formula & symmetry & system & measured & theory & average volume per atom [Å3/atom] \\
\hline
orthorhombic Br4 Cs1 Li2 Rb1 & No. 38 & - & - & HSE06 & 33.7 \\
monoclinic Al2 As3 Ga2 Sb1 & No. 5 & - & - & HSE06 & 24.4 \\
monoclinic C2H3AuClN & No. 11 & - & - & r²SCAN+D3(BJ) & 13.7 \\
CaGa2 & P63/mmc & - & - & BLYP & 23.0 \\
monoclinic Cu2 S1 Si1 Te3 Zn1 & No. 8 & - & - & r2SCAN & 24.2 \\
MAX-phase Ti2CGe & - & (10-10)-plane biaxial strain: +1.5% & - & HSE06 & 13.4 \\
monoclinic Pb6 S1 Se5 & No. 12 & - & - & PET-OMat-S (machine-learned potential) & 29.5 \\
YLuInO2 & I4mm & - & - & r2SCAN & 20.1 \\
tetragonal C2 Fe2 La1 & No. 139 & (001)-plane biaxial strain: +3% & - & MS1 & 12.6 \\
hexagonal C1 Si5 & No. 187 & -2% strain applied along the [1-100] axis & - & r2SCAN & 16.5 \\
trigonal Al1 As1 Ga1 Sb1 & No. 156 & - & - & PET-MAD-S 1.6 (machine-learned potential) & 25.9 \\
tetragonal zinc molybdate (ZnMoO4) & No. 88 & at 12 GPa & ZnMoO4 (P-1) at ambient pressure: volume = 14.27 Å³/atom (diffraction) & r2SCAN & 10.0 \\
tetragonal C1 Hf1 N2 Ta2 & No. 107 & - & - & r2SCAN & 11.2 \\
VCr3B2 & Fmm2 & +1.6% uniaxial strain along [001] & - & PBEsol & 9.5 \\
tetragonal Cu2 Hf1 La1 & No. 123 & - & - & HSE06 & 20.5 \\
hexagonal Al6 Fe1 Ga2 & No. 189 & - & - & AM05 & 15.3 \\